Formula & Space group & Method & Result & experimental value \\
\hline
HgTe & F-43m & DFT-r2SCAN & ρ 7.68 g/cc; energy relative to competing phases -197 meV atom⁻¹; cohesive energy (E$_{coh}$) 1.57 eV atom⁻¹; DOS at the Fermi level 0.005 per eV per atom & density 8.07 g/cm³ (coloradoite, natural mineral, specific gravity), cohesive energy 295 kJ/mol (heats of formation) \\
delafossite copper gallium oxide & - & DFT-HSE06 & computed minimum direct energy gap 3.80 eV; ρ 6.25 g/cc; energy relative to competing phases -20 meV atom⁻¹ & density 6.034 g/cm³ (X-ray); CuGaO2 (Pna21): band gap 1.47 eV (powder, diffuse reflectance absorption edge) \\
NiVS$_{2}$ & #13 & DFT-r2SCAN & formation energy per atom -0.88 eV atom⁻¹ & - \\
TmNi3BeB & P6/mmm & DFT-PBE & ρ 8.65 g/cc; energy relative to competing phases -8 meV atom⁻¹; DOS at the Fermi level 0.34 per eV per atom & - \\
CuCr2O4 & I41/amd & r²SCAN+rVV10 & ρ 5.53 g/cc; energy relative to competing phases 7 meV atom⁻¹; cohesive energy (E$_{coh}$) 5.28 eV atom⁻¹ & density 5.4 g/cm³ (tetragonal spinel) \\
Li2MgGe & P63mc & DFT-HSE06 & computed band gap 0.00 eV & - \\
Ca2Be7N6 & R3 & DFT-HSE06 & computed minimum direct energy gap 3.71 eV & - \\
Sr4CoO5 & Pmmm & DFT-r2SCAN & total magnetic moment per atom 0.00 μB per atom & - \\